How well do first-principles methods describe C3H9NOSi (P21/c)?

Volume. Experiment gives 10.21 Å³/atom (293 K, diffraction). Calculations give 9.29 Å³/atom with r2SCAN+rVV10.